formula; space group; system; expt.; method; remark; result
Rh2O3(II)-type Ga2O3 (100) surface; -; 7.4 Å film; Ga2O3 (C2/m): electron affinity = 4 eV (single crystal, (100) face, photoemission spectroscopy); HISS; -; conduction band minimum below the vacuum level 2.93 eV
RhCoNiAl3; P3m1; -; -; v2-sregTM; -; net magnetization 0.21 μB/atom
TaRu3; -; (0001) film, about 9 Å thick; -; hybrid DFT (HSE06); -; DOS within ~0.2 eV of EF 0.685 states/eV per atom
InGaAl2B2Sb6; C2; -; -; HISS; -; volume per atom 25.6 Å^3/atom
NbW3C4; Fmm2; -; -; hybrid DFT (HSE06); -; calculated band gap Eg 0.00 eV
Y3Sc2 (11-20) surface; R-3m; 5.1 Å film; -; DFT (LDA); doubtful: it includes the strain energy of another functional's geometry; surface energy σ 1.24 J/m^2
Fr2ZnSe2; Ibam; -; -; DFT (r2SCAN); -; "cell length a 7.605 Å; b lattice parameter 14.74 Å; unit-cell edge length c 6.732 Å"
HfTi3CN2; P1; -; -; PET-OMAD-S (machine-learned potential); -; "modulus of rigidity (Hill average) 125.4 GPa; Young's modulus E in the Hill approximation 310.7 GPa; maximum zone-centre vibrational frequency of the computational cell 712.8 cm-1; ΔE_mix vs. P1 Hf4CN2 and P1 Ti4CN2 21.46 meV/atom; VRH Poisson's ratio 0.239; aggregate compressional wave velocity VP 6.964 km/s"
Co2RhNi2Al5; Amm2; -; -; DFT (PBEsol); -; DOS within ~0.4 eV of EF 0.489 states/eV per atom
Ca2V2O7; C2/m; (110) surface, 16.7 Å film; -; PBEsol+U; -; conduction band minimum below the vacuum level 2.97 eV
Ba2Cd2Se3SO16; P1; -; -; DFT (PBEsol); -; ΔE_mix vs. R-3 BaCdS2O8 and R-3 BaCdSe2O8 1.801 meV/atom
zinc-blende AlAs; F-43m; Bi-for-As substitution, 12.5% Bi; undoped AlAs (F-43m): band gap = 2.16 eV (298 K); DFT (PBEsol); -; "calculated maximum bandgap in the neighbourhood of the Fermi energy 0.609 eV; calculated HOMO-LUMO energy gap ΔEHL 0.609 eV"